[r2SCAN] cubic intermetallic Sr₃Pd₆Al₂ (Im-3m): formation energy = -0.7 eV per atom
[r²SCAN+rVV10] tetragonal Y₅AgTe₄ (yttrium silver telluride) (I4/m): formation energy = -1.3 eV per atom
[r2SCAN] monoclinic Li₂CeNpSe₄ (lithium cerium neptunium selenide) (P2/m): formation energy = -1.8 eV per atom
[r²SCAN+rVV10] rhombohedral Ag₃Bi₃InSe₈ (silver bismuth indium selenide) (R-3m): formation energy = -0.4 eV per atom
[r2SCAN] rhombohedral CsCuRu₂O₈ (cesium copper ruthenium oxide) (R-3): formation energy = -1.0 eV per atom
[r2SCAN] monoclinic Sr₂PdUO₆ (strontium palladium uranium oxide) (C2/m): formation energy = -2.8 eV per atom
[r²SCAN+rVV10] monoclinic TlAgRe₂O₈ (thallium silver rhenium oxide) (C2/m): formation energy = -1.5 eV per atom
[r2SCAN] Sr2RhPtGa4 (Amm2): formation energy = -0.7 eV per atom
[r2SCAN] tetragonal TiRh₄Zn₂Ge (titanium rhodium zinc germanide) (P4/mmm): formation energy = -0.7 eV per atom
[r2SCAN] cubic intermetallic Ni₂CuAl (Fm-3m): formation energy = -0.4 eV per atom [lab value: Ni2CuAl (alloy, Pm-3m): formation enthalpy -155.6 kJ/mol (high-temperature direct reaction calorimetry)]
[r²SCAN+rVV10] Ag(C6H4N2)2(NO3) (C2): formation energy = 0.0 eV per atom
[r2SCAN] orthorhombic intermetallic Ca₃CuGa₂ (Pnma): formation energy = -0.4 eV per atom